Computed values

rutile GeO2 in P42/mnm by rigid-ion Morse (force field) -> Hill-averaged shear modulus GH 164.2 GPa, E_VRH 412.4 GPa, elastic constant C11 435.1 GPa, elastic constant C12 184.0 GPa, elastic constant C13 184.4 GPa, elastic constant C33 576.7 GPa [experiment: shear modulus = 150 GPa (tetragonal), Young's modulus = 378 GPa (tetragonal), C11 = 337.2 GPa (single crystal, ultrasonics), C12 = 188.2 GPa (single crystal, ultrasonics), C13 = 187.4 GPa (rutile structure, 298 K), C33 = 599.4 GPa (single crystal, ultrasonics)]
CdZnS₂ in #8, applied [100]–[010] shear of +1.8% by GGA-PBEsol -> electron effective mass m* 0.14 m_0
MgZn₃O₄ in #6, -0.75% biaxial strain parallel to (010) by GGA-PBEsol -> calculated band gap 1.06 eV [experiment: Mg0.25Zn0.75O (alloy, wurtzite, P63mc): band gap = 3.8 eV (film, 300 K, optical absorption)]
Ga₃Se₂S in #8 by PET-OMAD-S+D3(BJ) (machine-learned potential) -> bulk modulus B0 39 GPa
InAl₂Sb₃ in #156 by HSE -> calculated band gap 1.07 eV
Sn₅SiGe₆ in #156, +3% biaxial (11-20) strain at constant perpendicular cell length by PET-OMat-S (machine-learned potential) -> elastic strain energy 17.06 meV atom⁻¹, average in-plane stress (tensile positive) 2.959 GPa
CeAu₄Si₂ in #65, +1.5% biaxial strain parallel to (100) by SevenNet-l3i5 (machine-learned potential) -> elastic strain energy 2.578 meV atom⁻¹, average in-plane stress (tensile positive) 1.422 GPa
Fe3Mn6GeSi2 in P-3m1, -2.25% biaxial strain in the (0001) plane by MACE-MPA-0 (machine-learned potential) -> elastic strain energy 11.81 meV atom⁻¹, average in-plane stress (tensile positive) -7.723 GPa
magnesium zirconium trioxide (MgZrO₃) in #221 by revPBE -> mean atomic volume 13.9 Å^3/atom
Si₅GeSb₈ in #6, +3% [100] uniaxial strain, lateral dimensions fixed by GGA-PBEsol -> avg. NN distance rNN 2.636 Å, shortest Sb–X distance (X in the first shell) 2.603 Å, d_max from Sb to its first coordination shell 2.742 Å
rutile SnO2 in P42/mnm, -3% uniaxial strain along [001] by rigid-ion Morse (force field) -> mean atomic volume 11.8 Å^3/atom [experiment: unstrained SnO2 (P42/mnm): volume = 11.92 Å³/atom (diffraction)]
Na₄Sb₃Br₃ in #8 by GGA-PBE -> average DOS within approximately ±0.2 eV of the Fermi level 0.288 states/eV per atom
Ga₄Br₇ in #166, +1.5% biaxial strain parallel to (0001) by HSE06@PBE -> calculated smallest valence-to-conduction band gap at the same k-point 2.822 eV
Na6AsBi in P-6m2 by GGA-PBE -> mean atomic volume 28.5 Å^3/atom
Pd₃Pt₃GeSi₂ in #174, constrained to the Pd₃Ni₃GeSi₂ lattice by r2SCAN+rVV10 -> average DOS within approximately ±0.2 eV of the Fermi level 0.152 states/eV per atom
lithium iodide (LiI) in #186 by PBE+D3 -> mean electronic dielectric constant ε∞ 3.248, n_avg (long-wavelength limit, mean over directions) 1.802, optical birefringence (extraordinary minus ordinary) 0.014 [experiment: LiI (Fm-3m): refractive index = 1.96 (at 470 nm, Eu-activated); LiI (phase not stated): electronic permittivity = 3.8 (4 K)]